First-principles data

Crystal, Symmetry, System, Theory, Result, experimental value
(NH4)3NaSn4F12, "P1, no. 1", -, HSEsol, theoretical smallest direct gap 4.71 eV; theoretical Eg^SOC 4.69 eV; density 3.37 g/cm³; ΔE vs. competing phases 17 meV atom⁻¹, -
CaLu2Rh2GeSi2, "Cmcm, no. 63", (041) surface plane, r2SCAN meta-GGA, specific surface energy 1.37 J m-2, -
NaTaOCl4, "C2, no. 5", -, "the RPA on parting layers (on PBEsol's orbitals, with r2SCAN+rVV10's spacing and relaxation)", E_exf (RPA) 10.1 meV Å⁻², -
LiCuO2, "Cmcm, no. 63", -, r2SCAN+U, ΔEf -1.24 eV per atom, -
tetragonal β-Bi2O3, -, -, r2SCAN+rVV10, bulk modulus K 42 GPa, "bulk modulus 38 GPa (powder, synchrotron X-ray diffraction in a diamond anvil cell)"
Si7C7F, "P-3m1, no. 164", (0001) surface plane, r2SCAN+rVV10, χ (semilocal DFT) 6.28 eV; depth of the valence band maximum below the vacuum level in semilocal DFT 7.91 eV, -
Li2TeO4, "P4122, no. 91", (100) surface plane, "HSE06, as a correction to r2SCAN+rVV10", "ionization energy I from DFT-HSE06 7.66 eV; E_vac − E_CBM (HSE06, most stable face) 3.19 eV", -
LiVSi2N4, "P63/mmc, no. 194", -, r2SCAN+rVV10, ΔEf -1.13 eV per atom, -